Computed values

Task: estimate the DFT-PBEsol result for zirconium titanium niobium nitride (Zr2Ti2NbN5) (No. 71) (at 4 GPa).
Answer: a-axis lattice constant 3.086 angstrom, b 4.388 angstrom, c-axis length 15.45 angstrom, mass per unit volume 7.003 g cm⁻³, mean nearest-neighbour (NN) spacing 2.159 angstrom and shortest Ti nearest-neighbour distance 2.139 angstrom

Q: What does DFT-PBEsol give for ZrSiS (P4/nmm)?
A: The a-axis lattice constant is 3.515 angstrom, the c-axis length is 8.041 angstrom, the mass per unit volume is 5.061 g cm⁻³, the mean nearest-neighbour (NN) spacing is 2.585 angstrom, the shortest S nearest-neighbour distance is 2.635 angstrom and the maximum first-shell bond length around sulfur is 2.813 angstrom.
Measurements on it find a = 3.55, c = 8.07 Å (PbFCl type, X-ray diffraction) and a density of 4.91 g/cm³ (tetragonal, directly measured density).

Q: What does DFT-r2SCAN give for ordered Hf0.75Ti0.25N (No. 25) (-2.25% uniaxial strain along [001])?
A: The a-axis lattice constant is 3.113 angstrom, the b is 5.371 angstrom, the c-axis length is 5.228 angstrom, the mass per unit volume is 12.15 g cm⁻³, the mean nearest-neighbour (NN) spacing is 2.193 angstrom and the shortest Ti nearest-neighbour distance is 2.178 angstrom.

Q: What does DFT-PBEsol give for YScGaN3 (Cm) (-3% biaxial strain in the (001) plane)?
A: The a-axis lattice constant is 13.89 angstrom, the b is 3.113 angstrom, the c-axis length is 6.446 angstrom, the mass per unit volume is 5.994 g cm⁻³, the mean nearest-neighbour (NN) spacing is 2.131 angstrom and the shortest Ga nearest-neighbour distance is 2.006 angstrom.

Task: estimate the DFT-PBEsol result for vanadium tungsten niobium carbide (V2WNb2C5) (No. 166) (-2% biaxial strain in the (0001) plane).
Answer: a-axis lattice constant 2.989 angstrom, c-axis length 37.82 angstrom, mass per unit volume 9.048 g cm⁻³, mean nearest-neighbour (NN) spacing 2.116 angstrom, shortest C nearest-neighbour distance 2.064 angstrom and maximum first-shell bond length around carbon 2.204 angstrom

Task: estimate the DFT-PBEsol result for Mg3P2 (magnesium phosphide) (No. 164) (-0.5% biaxial strain in the (0001) plane).
Answer: a-axis lattice constant 4.116 angstrom, c-axis length 6.501 angstrom, mass per unit volume 2.348 g cm⁻³, mean nearest-neighbour (NN) spacing 2.570 angstrom, shortest P nearest-neighbour distance 2.510 angstrom and maximum first-shell bond length around phosphorus 2.813 angstrom
In the lab, unstrained Mg3P2 (cubic, anti-Mn2O3 type, Ia-3) shows a density of 2.06 g/cm³.

Q: What does DFT-PBE give for Sn5S2Se3 (R-3m) (-2% uniaxial strain along [100])?
A: The a-axis lattice constant is 4.169 angstrom, the c-axis length is 52.05 angstrom, the mass per unit volume is 5.619 g cm⁻³, the mean nearest-neighbour (NN) spacing is 2.951 angstrom, the shortest Se nearest-neighbour distance is 3.005 angstrom and the maximum first-shell bond length around selenium is 3.017 angstrom.

Q: What does DFT-PBEsol give for lanthanum iron aluminum oxide (La2FeAlO6) (No. 148)?
A: The a-axis lattice constant is 5.362 angstrom, the c-axis length is 13.00 angstrom, the mass per unit volume is 7.029 g cm⁻³, the mean nearest-neighbour (NN) spacing is 2.007 angstrom, the shortest La nearest-neighbour distance is 2.471 angstrom and the maximum first-shell bond length around lanthanum is 2.471 angstrom.

Q: What does DFT-PBE give for hexagonal WC (P-6m2) (-1.5% biaxial strain in the (0001) plane)?
A: The a-axis lattice constant is 2.881 angstrom, the c-axis length is 2.865 angstrom, the mass per unit volume is 15.79 g cm⁻³, the mean nearest-neighbour (NN) spacing is 2.195 angstrom, the shortest C nearest-neighbour distance is 2.195 angstrom and the maximum first-shell bond length around carbon is 2.195 angstrom.
Experiment gives unstrained WC (P-6m2) a density of 15.7 g/cm³ (pore-free). Experiment gives unstrained WC (hP2, P-6m2) a = 2.91 Å.

Q: What does PBE+U give for lithium cadmium manganese fluoride (LiCdMnF6) (No. 15)?
A: The a-axis lattice constant is 5.366 angstrom, the b is 8.826 angstrom, the c-axis length is 9.756 angstrom and the β (conventional cell) is 91.10 °.

Task: estimate the PBE+D3(BJ) result for ordered MoS0.75Se0.75Te0.5 (No. 6) (-1% biaxial strain in the (001) plane).
Answer: a-axis lattice constant 5.611 angstrom, b 3.249 angstrom, c-axis length 12.82 angstrom, mass per unit volume 6.905 g cm⁻³, mean nearest-neighbour (NN) spacing 2.479 angstrom and shortest Te nearest-neighbour distance 2.698 angstrom

Q: What does DFT (LDA) give for Os2P2NCl (No. 7)?
A: The a-axis lattice constant is 5.567 angstrom, the b is 5.598 angstrom, the c-axis length is 5.592 angstrom, the mass per unit volume is 9.978 g cm⁻³, the mean nearest-neighbour (NN) spacing is 2.091 angstrom and the β (conventional cell) is 110.0 °.

Q: What does DFT-PBEsol give for Cu3Ge (copper germanide) (No. 187)?
A: The a-axis lattice constant is 2.687 angstrom, the c-axis length is 8.166 angstrom, the mass per unit volume is 8.560 g cm⁻³ and the mean nearest-neighbour (NN) spacing is 2.540 angstrom.

Q: What does DFT-PBEsol give for Rh5B4 (P63/mmc)?
A: The a-axis lattice constant is 3.314 angstrom, the c-axis length is 20.09 angstrom, the mass per unit volume is 9.697 g cm⁻³, the mean nearest-neighbour (NN) spacing is 2.119 angstrom, the shortest Rh nearest-neighbour distance is 2.068 angstrom and the maximum first-shell bond length around rhodium is 2.274 angstrom.
When Rh5B4 (P63/mmc) is measured, a = 3.306, c = 20.394 Å (hexagonal) and the density is 9.6 g/cm³ (hexagonal, theoretical density from lattice).

Q: What does DFT-PBEsol give for scandium iron oxide (ScFeO3) (No. 99) (remark: not the ground state)?
A: The a-axis lattice constant is 3.519 angstrom, the c-axis length is 4.833 angstrom, the mass per unit volume is 4.129 g cm⁻³ and the mean nearest-neighbour (NN) spacing is 1.924 angstrom.

Task: estimate the DFT-PBEsol result for ScAlO3 (scandium aluminate) (No. 140) (at 8 GPa).
Answer: a-axis lattice constant 5.027 angstrom, c-axis length 7.125 angstrom, mass per unit volume 4.423 g cm⁻³, mean nearest-neighbour (NN) spacing 1.889 angstrom, shortest Al nearest-neighbour distance 1.781 angstrom and maximum first-shell bond length around aluminum 1.859 angstrom
As measured, ScAlO3 (perovskite, Pnma) at ambient pressure has a density of 4.28 g/cm³.

Q: What does DFT-PBE give for potassium silver iron fluoride (K2AgFeF6) (No. 225) (remark: not the ground state)?
A: The a-axis lattice constant is 8.737 angstrom, the mass per unit volume is 3.544 g cm⁻³, the mean nearest-neighbour (NN) spacing is 2.238 angstrom, the shortest Ag nearest-neighbour distance is 2.399 angstrom and the maximum first-shell bond length around silver is 2.399 angstrom.

Q: What does DFT-PBEsol give for lanthanum yttrium oxide (La5YO9) (No. 8) (-3.6% biaxial strain in the (010) plane)?
A: The a-axis lattice constant is 19.34 angstrom, the b is 4.018 angstrom, the c-axis length is 5.777 angstrom, the mass per unit volume is 6.859 g cm⁻³, the mean nearest-neighbour (NN) spacing is 2.324 angstrom and the shortest O nearest-neighbour distance is 2.192 angstrom.

Q: What does DFT-PBE give for cubic STO (No. 221) (-1% biaxial strain in the (111) plane)?
A: The a-axis lattice constant is 3.923 angstrom, the mass per unit volume is 5.046 g cm⁻³, the mean nearest-neighbour (NN) spacing is 2.121 angstrom, the shortest Ti nearest-neighbour distance is 1.962 angstrom, the maximum first-shell bond length around titanium is 1.962 angstrom and the lattice strain perpendicular to the (111) planes is 0.628 %.
Experimentally, unstrained SrTiO3 (Pm-3m) has a density of 5110 kg/m³ (298 K). Experimentally, unstrained SrTiO3 (cubic perovskite, Pm-3m) has a = 3.9 Å (ceramic, 298 K, powder XRD).

Q: What does DFT-r2SCAN give for molybdenum platinum nickel silicide (Mo2Pt4NiSi5) (No. 6) (-2% uniaxial strain along [001])?
A: The a-axis lattice constant is 5.495 angstrom, the b is 3.464 angstrom, the c-axis length is 9.189 angstrom, the mass per unit volume is 11.12 g cm⁻³, the mean nearest-neighbour (NN) spacing is 2.424 angstrom and the shortest Mo nearest-neighbour distance is 2.475 angstrom.

Q: What does rev-vdW-DF2 give for Ga2PCl (No. 187)?
A: The a-axis lattice constant is 3.853 angstrom, the c-axis length is 17.93 angstrom, the mass per unit volume is 2.966 g cm⁻³ and the mean nearest-neighbour (NN) spacing is 2.475 angstrom.

Task: estimate the DFT-r2SCAN result for intermetallic PtCu6 (No. 166).
Answer: a-axis lattice constant 2.616 angstrom, c-axis length 43.48 angstrom, mass per unit volume 11.14 g cm⁻³, mean nearest-neighbour (NN) spacing 2.528 angstrom, shortest Cu nearest-neighbour distance 2.510 angstrom and maximum first-shell bond length around copper 2.679 angstrom

Task: estimate the DFT-PBE result for TaNbMo2P4 (Imm2) (-0.8% biaxial strain in the (100) plane).
Answer: a-axis lattice constant 3.304 angstrom, b 12.97 angstrom, c-axis length 5.635 angstrom, mass per unit volume 8.111 g cm⁻³, mean nearest-neighbour (NN) spacing 2.473 angstrom and shortest Mo nearest-neighbour distance 2.457 angstrom

Task: estimate the DFT-PBEsol result for stannite-type CZTSe (-3% uniaxial strain along [001]).
Answer: a-axis lattice constant 5.734 angstrom, c-axis length 10.99 angstrom, mass per unit volume 5.764 g cm⁻³, mean nearest-neighbour (NN) spacing 2.417 angstrom, shortest Se nearest-neighbour distance 2.382 angstrom and maximum first-shell bond length around selenium 2.588 angstrom
When unstrained Cu2ZnSnSe4 (stannite, I-42m) is measured, the density is 5.67 g/cm³ (298 K). When unstrained Cu2ZnSnSe4 (I-42m) is measured, a = 5.692 Å (polycrystal, powder X-ray diffraction).